Computed values

Sm₂Bi₂Si₃O₁₂ (I2₁3) by r2SCAN => volume 14.0 Å3/atom
SrAlTcO₆ (strontium aluminum technetium oxide) (P312) by r2SCAN => static dielectric constant ε0 21.8
Li2ZrF6 (C2/c) by r2SCAN => bulk modulus B0 77 GPa
Sn₂TeBr₂ (R3̄m) by HSE06+D3 => computed minimum vertical gap between the valence and conduction bands 1.51 eV, mass density 5.44 g/cm³
bismuth triborate (C2) by r2SCAN+rVV10 => computed electronic band gap 3.49 eV; vs experimental value: band gap = 4.55 eV (single crystal)
NaSbSe₂ (C2/c) by an independent-particle absorption spectrum (r2SCAN+rVV10, shifted to HSE06's gap) => optical birefringence at 589 nm 0.535, refractive index at 589 nm 3.71, computed absorption onset offset E_onset − Eg 0.32 eV
hafnium disulfide (R3̄m) by r2SCAN, with polar phonons by Feynman's polaron => large-polaron mass m_pol (electrons) 0.743 m_0
(H₃O)LiSO₄ (R3) by r2SCAN => formation enthalpy -1.43 eV per atom
Sr₂IrH₄ (strontium iridium hydride) (I4/mmm) by r2SCAN => mass density 5.70 g/cm³, energy above the convex hull of competing phases -4 meV per atom, cohesive energy per atom 3.54 eV per atom, total density of states (TDOS) at EF 0.28 per eV per atom
AsOBr (Pbcm) by r2SCAN+rVV10 => magnetization M 0.00 Bohr magnetons per atom
lanthanum aluminate (I4/mcm) by GW (G0W0@r2SCAN) => computed electronic band gap 5.47 eV; vs experimental value: LaAlO3 (amorphous): band gap = 5.6 eV
Heusler DyPd₂Sn by r2SCAN => formation enthalpy -0.91 eV per atom